Simulation summary

crystal & space group & functional & shear modulus G [GPa] & E [GPa] & lateral contraction ratio ν & mass per unit volume [g/cc] & bulk modulus [GPa] & A^U & experiment \\
\hline
orthorhombic RuNi₃La₄ & Pmm2 & r²SCAN & 9.2 & 26.2 & 0.42 & 7.57 & 49.6 & 6.3 & - \\
monoclinic AgSr₂Si₂ & C2/m & r²SCAN & 27.6 & 68.7 & 0.25 & 4.32 & 42.2 & 1.0 & - \\
monoclinic La₄GeSbSe₂ & P2/m & r²SCAN+rVV10 & 37.2 & 93.7 & 0.26 & 6.15 & 64.5 & 1.3 & - \\
hexagonal chromium nitride (CrN) & P6₃/mmc & r²SCAN & 182 & 441 & 0.21 & 6.24 & 251 & 0.23 & CrN (B1-NaCl, Fm-3m): Young's modulus = 400 GPa; CrN (Fm-3m): Poisson's ratio = 0.22 (film); CrN (Pnma): bulk modulus = 262 GPa (powder, 295 K, synchrotron XRD in a diamond-anvil cell); CrN (fcc, Fm-3m): density = 6.12 g/cm³ \\
tetragonal ZnNa₂GeS₄ & I-4 & r²SCAN & 10.8 & 29.5 & 0.36 & 2.85 & 31.1 & 8.2 & - \\
trigonal Nb₁₀Ge₆C & P-31m & r²SCAN & 109 & 277 & 0.27 & 8.44 & 197 & 0.08 & - \\
Sc2TiIn3 & Cmmm & r²SCAN & 50.9 & 125 & 0.23 & 6.28 & 78.1 & 0.27 & - \\
tetragonal In₆Y₁₁Si₄ & I4/mmm & r²SCAN & 44.7 & 111 & 0.24 & 5.52 & 69.8 & 0.05 & - \\
monoclinic AgIr₃Ba₄ & Pm & r²SCAN & 17.0 & 45.1 & 0.33 & 8.28 & 41.5 & 0.69 & - \\
orthorhombic GaAg₃Ba & Fmm2 & r²SCAN & 10.6 & 29.8 & 0.41 & 7.31 & 55.3 & 26 & - \\
monoclinic PdIrSb & P2₁/m & r²SCAN & 50.4 & 136 & 0.35 & 13.2 & 141 & 0.80 & - \\
MgRh6Si4 & P-6m2 & r²SCAN & 84.0 & 223 & 0.33 & 8.12 & 214 & 0.30 & - \\
rhombohedral Al₃MnY₂ & R-3m & r²SCAN & 61.1 & 146 & 0.19 & 4.32 & 79.0 & 0.01 & - \\
monoclinic Sn₃Rh₇ & C2/m & r²SCAN & 83.6 & 221 & 0.32 & 11.6 & 209 & 0.50 & - \\
tetragonal MoGd₂O₆ & I4₁/acd & r²SCAN & 49.2 & 130 & 0.32 & 7.00 & 119 & 0.41 & - \\
hexagonal Co₃Mg₂Si & P6₃/mmc & r²SCAN & 80.9 & 200 & 0.24 & 5.31 & 127 & 0.09 & - \\
Sc3Ru4Si & P4/mmm & r²SCAN & 65.5 & 174 & 0.33 & 7.73 & 173 & 1.0 & - \\
orthorhombic lanthanum phosphate (LaPO₄) & Cmcm & r²SCAN & 38.5 & 103 & 0.34 & 4.62 & 103 & 3.5 & LaPO4 (P21/c): shear modulus = 58 GPa (polycrystal), Young's modulus = 133 GPa (polycrystal); LaPO4 (monazite, P21/c): Poisson's ratio = 0.28, density = 5.08 g/cm³ (calculated from cell), bulk modulus = 99 GPa \\
rhombohedral TiCr₃Cu₂Se₈ & R-3m & r²SCAN & 30.1 & 80.2 & 0.33 & 5.64 & 79.9 & 0.03 & - \\
monoclinic Ga₂PdLa₈ & C2/m & r²SCAN & 14.8 & 39.4 & 0.33 & 6.68 & 38.1 & 0.97 & - \\
tetragonal CoCaP & P4/nmm & r²SCAN+rVV10 & 36.2 & 83.5 & 0.15 & 3.85 & 29.9 & 3.1 & - \\
rhombohedral Al₄Ni₂Co & R-3m & r²SCAN & 110 & 267 & 0.21 & 5.26 & 156 & 0.01 & - \\
orthorhombic Zn₄LaCa₂Si₄ & Immm & r²SCAN & 50.9 & 124 & 0.22 & 4.49 & 73.1 & 0.13 & - \\
monoclinic LaCaBa₂S₄ & P2/m & r²SCAN+rVV10 & 34.1 & 85.9 & 0.26 & 4.34 & 59.4 & 1.1 & - \\
orthorhombic RhPdSr₂N₂ & Pmmm & r²SCAN & 46.7 & 121 & 0.30 & 6.15 & 92.1 & 2.1 & - \\
La2IrZn2 & C2/m & r²SCAN & 20.7 & 55.9 & 0.35 & 8.39 & 61.4 & 0.57 & - \\
monoclinic PdAg₃F₆ & P2₁/c & r²SCAN & 8.8 & 25.2 & 0.43 & 6.26 & 59.4 & 1.6 & - \\
hexagonal WCrLa₃O₆S₃ & P6₃/m & r²SCAN & 59.3 & 151 & 0.27 & 6.53 & 110 & 0.07 & - \\
tetragonal Ni₂MgPr₂ & P4/mbm & r²SCAN & 24.6 & 65.4 & 0.33 & 6.34 & 62.5 & 0.81 & - \\
tetragonal Cu₂Y₂O₂SeS & P4mm & r²SCAN & 41.0 & 107 & 0.31 & 5.90 & 92.8 & 0.86 & - \\
orthorhombic Al₁₂CoMn & Amm2 & r²SCAN & 63.5 & 159 & 0.25 & 3.50 & 107 & 0.44 & - \\
orthorhombic VTi₃C₂ & Imma & r²SCAN & 123 & 306 & 0.24 & 4.81 & 199 & 0.25 & - \\